Computed values

According to rVV10, Nb2SSeTe2 (P3m1) has a volume of 25.0 Å³ per atom.
At the DFT-PBEsol level, orthorhombic Mg₃Zn₂S₂Te₃ (Imm2) shows a mean electron effective mass of 0.17 electron masses.
At the SevenNet-l3i5 (machine-learned potential) level, tetragonal Ca₂GdIn₉ (I4/mmm) shows a lowest optical phonon at the zone centre (negative if imaginary) of 13.54 cm⁻¹.
At the DFT-r2SCAN level, trirutile Ta₂VO₆ (+3% biaxial (001) strain at constant perpendicular cell length) (remark: not the ground state) shows a net magnetic moment of 0.33 μB per atom.
At the BLYP level, Ba3As2S8 (P-3m1) (+1.5% biaxial strain in the (0001) plane, other dimensions held) shows a mean electron effective mass of 0.43 electron masses.
According to DFT-r2SCAN, trigonal Nb₂Ti₄Mo₃ (P3̄m1) has a volume of 16.5 Å³ per atom.
According to r2SCAN+D3(BJ)+SOC, CAtN (R3m) has a hole mass (harmonic mean over directions) of 0.759 m_e.
At the SevenNet-0 (machine-learned potential) level, tetragonal AgCuHgSnTe₄ (I4̄) shows an elastic constant C44 of 11.67 GPa, a Poisson's ratio (Hill average) of 0.399, a longitudinal speed of sound in a polycrystal of 2.873 km/s, a transverse speed of sound in a polycrystal of 1.178 km/s and an elastic Debye temperature of 123.7 K.
According to WC, La2AgPb (Fm-3m) has a density of states within about 0.2 eV of the Fermi level of 1.073 states/eV per atom and a mean Fermi velocity of 2.278 10⁵ m/s.
According to r2SCAN+D3(BJ), C8H6Se2 (P21/c) (at 3 GPa) has a lattice constant a of 9.098 Å, a lattice constant b of 5.382 Å, a lattice constant c of 7.332 Å, a density of 2.612 g/cm³, a mean distance to the nearest neighbour of 1.213 Å and a shortest distance from C to its first shell of neighbours of 1.075 Å.
At the DFT-r2SCAN level, TiAl5TaCr2 (Cm) shows a formation energy of -0.12 eV per atom.
According to DFT-r2SCAN, monoclinic Ag₈Sn₂Sb (C2/m) has a formation energy of 0.11 eV per atom.
At the DFT-r2SCAN level, monoclinic TaIr₅ (C2/m) shows a mean distance from the Ir site to its 12 nearest neighbours of 2.750 Å.
At the HSE06+D3(BJ) level, triclinic C₂₈H₃₀O₂S₂ (P1̄) (remark: doubtful: the cell isn't fully relaxed) shows a computed band gap of 1.56 eV.
According to DFT-HSE06, monoclinic Sr₂MnWO₆ (P2₁/c) (+1.6% biaxial strain parallel to (100)) (remark: not the ground state) has a largest spin moment on one atom of 4.432 μB, an energy relative to the unstrained cell of 4.869 meV/atom and a mean in-plane stress, positive in tension of 3.731 GPa. Experimentally, unstrained Sr2MnWO6 (P21/c) has an ordered moment of 4.54 μB (for Mn, 2.4 K, neutron powder diffraction).
At the DFT-r2SCAN level, Nb4W2Mo3 (P-3m1) (-1% biaxial strain in the (0001) plane) (remark: doubtful) shows a density of states within about 0.2 eV of the Fermi level of 0.544 states/eV per atom.
At the rVV10 level, tetragonal BaRuAs (P4/nmm) shows a formation energy of -0.59 eV per atom.
At the DFT-PBEsol level, cubic CsH (Pm3̄m) (+3% biaxial (111) strain at constant perpendicular cell length) shows a computed smallest direct gap of 2.474 eV. Measurements on CsH (Fm-3m) find a band gap of 4.4 eV (at zero pressure).
At the MACE-MPA-0 (machine-learned potential) level, orthorhombic V₂WSi₆ (C222) shows a bulk modulus of 256 GPa.
According to EV93, orthorhombic BaCaAl₄Se₄Te₄ (C222) (+1.5% strain along [010], no Poisson relaxation) has a hole mass (harmonic mean over directions) of 0.691 m_e.
According to DFT-r2SCAN, monoclinic SrTa₂O₆ (C2/m) has a volume of 14.8 Å³ per atom. Experiment gives SrTa2O6 (Pnma) a volume of 13.12 Å³/atom (diffraction).
According to DFT-r2SCAN, chalcopyrite AgAlS₂ has a computed band gap of 2.50 eV. Experimentally, it has a band gap of 3.13 eV (single crystal, room-temperature gap).
At the DFT-HSE06 level, Pb3SnHg2Te6 (P3m1) (remark: doubtful: it includes the strain energy of another functional's geometry) shows a formation energy of -0.27 eV per atom.
According to SevenNet-l3i5+D3(BJ) (machine-learned potential), monoclinic Hf₂Te₃SCl₄ (Cm) has a volume of 26.4 Å³ per atom.
At the MACE-MPA-0 (machine-learned potential) level, monoclinic ordered MnP₀.₂₅As₀.₇₅ (Pm) shows a bulk modulus of 96 GPa.
At the DFT-r2SCAN level, tetragonal Ni₅Co₂Sn (I4/mmm) shows a volume of 11.6 Å³ per atom.
According to MS-B86bl, tetragonal YAu₂GaAl (P4/nmm) has a reflectance at 589 nm of 51.70 %, a refractive index at 589 nm of 2.311, an extinction coefficient at 589 nm of 2.859, a refractive index at 193 nm of 0.963 and an extinction coefficient at 193 nm of 1.993.
At the mBEEF level, Cs2NaFeBr6 (Fm-3m) (remark: not the ground state; doubtful) shows a mean electron effective mass of 4.31 electron masses.
At the optB88-vdW level, tetragonal SrMoCO₂ (P4/mmm) (remark: doubtful) shows a density of states within about 0.2 eV of the Fermi level of 0.480 states/eV per atom.
At the DFT-PBEsol level, a freestanding sheet of VS₂ shows a spin polarisation near the Fermi level of -0.23 %.
At the DFT-r2SCAN level, orthorhombic ordered Sn₀.₅Ge₀.₅Pb₃ (Pmm2) (at 1 GPa) shows a lattice constant a of 4.698 Å, a lattice constant b of 4.715 Å, a lattice constant c of 13.54 Å, a density of 7.944 g/cm³, a mean distance to the nearest neighbour of 2.866 Å and a shortest distance from Pb to its first shell of neighbours of 2.780 Å.
According to DFT-PBEsol, tetragonal ordered Al₀.₈Ga₀.₂N (I4̄) has a volume of 10.7 Å³ per atom.